We ran PBEsol on Rb2Au2HfTe4 in C2/m and found that its calculated band gap is 0.00 eV.
When AuCu3-type YSn3 in Pm-3m is calculated with PBEsol, the density is 7.377 g/cm³, the mean distance to the nearest neighbour is 3.284 Å, the lattice constant a is 4.644 Å and the mean distance from the Y site to its 12 nearest neighbours is 3.284 Å. As measured, YSn3 (Pm-3m) has a = 4.667 Å (experimental value quoted from Kawashima et al.).
We ran PBEsol+SOC on SrCoSb in P6₃/mmc (on the lattice of SrPdSb) and found that its net magnetic moment is 0.47 μB/atom.
When Ru₄Ag₂CuNi₅ in Cm (Cm order with 33% unlike pairs) is calculated with PET-OMat-S (machine-learned potential), the formation energy is 0.40 eV/atom.